Simulation summary

Compound	Space group	System	Functional	Remark	Theoretical band gap [eV]	experiment
chromium vanadium niobium nitride (Cr2VNb2N5)	P1	-	HSE06	doubtful	0.00	-
chromium platinum palladium phosphide (CrPt4PdP)	P4/mmm	-	PBEsol+DMFT	-	0.00	-
LaFe2Zn2C	P4/mmm	-	HSE12	-	0.00	-
Fe4Si3Ge3	C222	-	GGA-PBEsol	doubtful: the gap is so narrow that the bands may be crossed or inverted	0.12	-
C15H30InN3O3S3	P-1	-	r2SCAN+D4	-	4.06	-
Cd6Zn2Se5Te3	P3m1	-	HSE06	-	0.89	-
NbRu2Al3 intermetallic	P4/mmm	shear strain of +3.38% between the [001] and [100] directions	HSE12s	-	0.00	-
La4SbP2S	P2/m	-	r2SCAN+SOC	-	0.00	-
CaLaBiZrO6	R3	-	r2SCANh	-	4.60	-
Mo4Ir2PtAg intermetallic	Pmm2	biaxially strained by +1.5% in the (001) plane	optB88-vdW	-	0.00	-
CV2	P-3m1	-2.4% uniaxial deformation along [0001]	rMS-RPBEl	-	0.00	unstrained VC0.5 (alloy, orthorhombic, Pbcn): band gap 0 eV (a metal, no gap)
Ca4Bi4O8IBr3	Cm	-0.5% biaxial strain in the (010) plane	r²SCAN	-	3.57	-
Ti2Fe2Ir2SnAl	P-4m2	-	HSE06	-	0.00	-
W4S2Se5Te	P3m1	-	r2SCAN+rVV10	-	0.33	-
orthorhombic AgCNS	Pnnm	-1% uniaxial strain along [001]	r²SCAN	-	2.74	AgCNS (C2/c): band gap 3.4 eV (powder, nanostructure, diffuse reflectance)
Ga4AlAs2Sb3	Imm2	biaxially strained by -2% in the (100) plane	r²SCAN	-	0.50	-